Formula; Space group; Theory; Result; measured
half-Heusler zirconium nickel stannide; -; r2SCAN; cell volume per atom 19.1 Å^3/atom; volume = 18.91 Å³/atom (diffraction)
Ba2LaO6Re; I4/m; r2SCAN; cell volume per atom 15.8 Å^3/atom; -
InLuZn; P-62m; r2SCAN; calculated E_gap 0.00 eV; -
Ca2AuZnGe2; Pmc21; r2SCAN; total magnetic moment per atom 0.00 μB per atom; -